Formula	Space group	Functional	Remark	Result	expt.
AlLiS2	Pna2_1, #33	HSE	-	theoretical least direct gap 5.38 eV	-
K3O4V	P2_13, #198	r²SCAN	-	theoretical least direct gap 4.49 eV	-
Li2O3Se	C2/m, #12	HSE	-	theoretical least direct gap 5.79 eV	-
Cd3Cl8Tl2	R-3m, #166	HSE	-	theoretical least direct gap 4.75 eV	-
Be2O3Zn	Cc, #9	HSE	-	theoretical least direct gap 5.56 eV	-
Ag2O2Pd	Immm, #71	HSE	-	theoretical least direct gap 2.28 eV	-
Bi2Ca2Zn	Cmc2_1, #36	HSE	-	theoretical least direct gap 0.42 eV	-
Cl6CuRb2Rh	P-3m1, #164	HSE	-	theoretical least direct gap 1.81 eV	-
DyNbO4	I4_1/a, #88	HSE	4f levels left out	theoretical least direct gap 5.63 eV	DyNbO4 (monoclinic fergusonite, C2/c): band gap = 4.93 eV (powder, UV-vis diffuse reflectance)
H3Na3O2	C2/m, #12	HSE	-	theoretical least direct gap 5.73 eV	-
TeZn	-	HSE06+D3	-	theoretical least direct gap 2.42 eV; density 5.81 g/cm³; energy above competing phases -322 meV/atom	band gap = 2.25 eV (zinc blende), density = 5.636 g/cm³ (zincblende)
Cs5TeCl4	I4/m	HSE	-	theoretical least direct gap 1.91 eV	-
AlAs2LiO7	C2, #5	HSE	-	theoretical least direct gap 5.65 eV	-
ArBaO2Tl2	R-3m, #166	HSE	-	theoretical least direct gap 2.91 eV	-
AsK3Se3	P2_13, #198	HSE	-	theoretical least direct gap 3.02 eV	-
tetragonal InLiO2	-	HSE	-	theoretical least direct gap 4.17 eV	-